Calculated properties

Formula  Symmetry  Method  Result  lab value
monoclinic PbV2O6  C2/m, No. 12  DFT-HSE06  theoretical band gap 3.0 eV  PbV2O6 (Pnma): band gap = 2.6 eV
tetragonal YAu2Ge2  I4/mmm, No. 139  DFT-r2SCAN  density 10.54 g/cm³; energy above competing phases 93 meV/atom; cohesive energy 4.23 eV/atom; states at Fermi level 0.24 per eV per atom  -
orthorhombic RbNaSnS2  Pnma, No. 62  r2SCAN+rVV10  density 3.31 g/cm³; energy above competing phases 19 meV/atom; cohesive energy 3.39 eV/atom  -
tetragonal Li2CdGe  I4/mmm, No. 139  DFT-r2SCAN  density 4.99 g/cm³; cohesive energy 2.28 eV/atom; states at Fermi level 0.20 per eV per atom  -